Crystal; Symmetry; System; Method; Result; measured
Ge1 In1 O6 Ru1; P-31c, No. 163; -; DFT-r2SCAN; "site magnetic moment (max.) 1.51 Bohr magnetons; volume magnetization μ0M 0.00 T; energy change from FM to the most stable non-FM ordering -51 meV per magnetic atom"; -
Al1 Co3 S8 Zn2 (100) surface; P-43m, No. 215; no spin; DFT-r2SCAN; surface energy γ 0.80 J m⁻²; -
Co1 Ni2 P2; R-3m, No. 166; -; r2SCAN+rVV10; volume 12.1 Å^3/atom; -
Co1 N4 Ta1 Zn3; Pm, No. 6; -; DFT-r2SCAN; "volumetric mass density 6.31 g/cm^3; energy relative to the most stable decomposition products 68 meV/atom; E_coh 4.44 eV/atom; density of states at the Fermi level 0.14 per eV per atom"; -
C3 Hf4 P2 V1; P-3m1, No. 164; -; DFT-r2SCAN; "shear modulus G 150 GPa; tensile modulus 357 GPa"; -
AgNiPS4; P21/c; -; r2SCAN+rVV10; "site magnetic moment (max.) 1.38 Bohr magnetons; volume magnetization μ0M 0.00 T; energy change from FM to the most stable non-FM ordering -14 meV per magnetic atom"; -
Al1 Cr1 V1; P-3m1, No. 164; -; DFT-r2SCAN; bulk modulus K 113 GPa; -
La8 O28 Tc3 Zr5; R-3m, No. 166; -; DFT-r2SCAN; volume 14.0 Å^3/atom; -
Ga1 Se1; Pnnm, No. 58; -; vdW-DF-cx; magnetization M 0.00 μ_B/atom; -
Cu1 Ge4 Ni3; Pm, No. 6; -; r2SCAN+rVV10; calculated band gap 0.00 eV; -
Al1 Li1 S6 V2; C2, No. 5; -; r2SCAN+rVV10; "site magnetic moment (max.) 1.10 Bohr magnetons; volume magnetization μ0M 0.00 T; energy change from FM to the most stable non-FM ordering -16 meV per magnetic atom"; -
MgTe; Fm-3m; -; r2SCAN+rVV10; enthalpy of formation -0.99 eV/atom; MgTe (P63mc): formation enthalpy -208 kJ/mol (powder, tabulated experimental enthalpy)